Simulation summary

crystal; symmetry; system; functional; remark; result; experiment
RuRhPt2Al4; P4mm; neutral Al vacancy (next to 6 Al, 4 Pt and 4 Ru), 32-atom cell, from the pure elements; DFT-LDA; doubtful: it includes the strain energy of another functional's geometry; E_form 3.54 eV; -
BaMgF4(010) slab; Cmc2_1, no. 36; film 7.3 angstroms in thickness; HSE06 hybrid DFT; -; computed smallest direct gap 8.578 eV; bulk BaMgF4 (Cmc21): optical gap = 9.5 eV (absorption onset from transmission and excitation spectra)
HfRhAs; Pnma, no. 62; Ga at the As position (GaAs), site fraction 1/8; HSE06 hybrid DFT; -; DOS near EF (about ±0.4 eV) 0.302 states/eV per atom; -
CsCrSe2(11-20) slab; R-3m, no. 166; film 7.7 angstroms in thickness; DFT (PBEsol); -; maximum local spin moment 3.066 Bohr magnetons; -
Hg3Zn2Te5; C2; -; r2SCAN meta-GGA; -; hole effective mass mh* harmonically averaged over directions 0.082 m0; -
Al6C3N2; #166; bismuth substituting for aluminum (next to 3 C), 1 out of 18; GAM; doubtful: it includes the strain energy of another functional's geometry; energy of substitution 5.17 eV; -
W3Al; Pm-3n, no. 223; Zn at the Al position (ZnAl), site fraction 1/8; DFT (PBEsol); -; DOS near EF (about ±0.4 eV) 0.371 states/eV per atom; -
Sc2TaNbO8; P2, no. 3; -; DFT (PBEsol); -; "cell length a 4.808 Å; cell parameter along the b axis 5.673 Å; c 5.090 Å; density ρ 5.883 g cm⁻³; mean distance to the closest neighbouring atom 1.948 Å; angle β between the conventional lattice vectors a and c 91.31 degrees"; -
LaCoAs2; C2/m, no. 12; Cu at the Co position (CuCo), site fraction 1/8; r2SCAN meta-GGA; -; maximum local spin moment 1.292 Bohr magnetons; -
Hf5TiZr2O2; I4/mmm; -; DFT (PBEsol); -; "DOS near EF (about ±0.4 eV) 0.815 states/eV per atom; mixing energy relative to Hf3ZrO and Ti3ZrO in the Pm-3m structure 9.965 meV per atom"; -
Zr2TaRh; P4/mmm, no. 123; -; HSE06 hybrid DFT; -; "DOS near EF (about ±0.2 eV) 0.600 states/eV per atom; average band velocity magnitude at EF 4.929 10⁵ m/s"; -
FeCo5(101) slab; P4/mmm, no. 123; film 14.3 angstroms in thickness; HSE12; -; computed band gap Eg 0.00 eV; -